La₃Si (Cmcm) / DFT-r2SCAN / calculated E_gap 0.00 eV
SrLaMgTaO₆ (P2₁) / DFT-HSE06 / calculated E_gap 5.88 eV
Cd₄(NO₃)F₇ (Pcca) / HSE06+D3 / calculated E_gap 3.55 eV
TcTe7S4O27F (P1) / DFT-HSE06 / calculated E_gap 3.59 eV
ordered Cs₀.₅Na₀.₅Si (I4₁/acd) / DFT-HSE06 / calculated E_gap 1.47 eV
Cu₂₄Al₇Sb (Pm-3m) / DFT-r2SCAN / calculated E_gap 0.00 eV
Ag4Mg8Ga3SbSe16 (P-4m2) / HSEsol / calculated E_gap 1.19 eV
KGdOF₂ (Pnma) / DFT-HSE06 / calculated E_gap 4.50 eV
LiOH·H2O (C2221) / DFT-HSE06 / calculated E_gap 6.73 eV
Na₂₃Nb₈O₃₂ (Cm) / DFT-r2SCAN / calculated E_gap 0.45 eV
ScInHfO₅ (Pnma) / DFT-HSE06 / calculated E_gap 4.01 eV
Mg2HgZn2S5 (C2) / DFT-HSE06 / calculated E_gap 3.04 eV
ScWN3 (R3c) / G0W0 with spin-orbit coupling / calculated E_gap 2.20 eV
NaSnP (R3m) / DFT-HSE06 / calculated E_gap 1.18 eV; vs experiment: NaSnP (P63mc): optical gap 0.95 eV (from a Tauc plot for an indirect gap, at an unstated temperature, by diffuse reflectance)
InGa₂O₃N (C2/m) / DFT-HSE06 / calculated E_gap 2.78 eV
RaTe (Fm-3m) / DFT-HSE06 / calculated E_gap 2.55 eV
Mn5FeCr6N12 (P4/mmm) / DFT-HSE06 / calculated E_gap 0.00 eV
GaAl5O9 (P3c1) / DFT-HSE06 / calculated E_gap 7.21 eV
Tl4WTeO12 (P321) / DFT-HSE06 / calculated E_gap 1.71 eV
Ba35PtO36 (Amm2) / r²SCAN0 / calculated E_gap 4.22 eV
SnF2 (Pbcn) / DD-RSH-CAM with spin-orbit coupling / calculated E_gap 5.28 eV
9R-Si / DFT-HSE06 / calculated E_gap 1.05 eV; vs experiment: Si (phase not stated): band gap 1.12 eV (near room temperature)
Ca₆HfO₈ (Fm-3m) / an optimally tuned hybrid with spin-orbit coupling / calculated E_gap 7.02 eV
CaMg₉Si₁₀As₂₀ (I-4) / DD-r²SCANH with spin-orbit coupling / calculated E_gap 1.98 eV